Computed values

When bismuth incorporated on the molybdenum sublattice (next to 6 Se) in ordered MoSe1.5Te0.5 [P3m1] (site fraction 1/8) is calculated with PBE+D3(BJ) (remark: doubtful), the theoretical largest eigenvalue gap in the neighborhood of the Fermi level is 0.234 eV. As measured, MoSe1.5Te0.5 (alloy, P63/mmc) has an optical gap of 1.42 eV (1 layer, photoluminescence peak).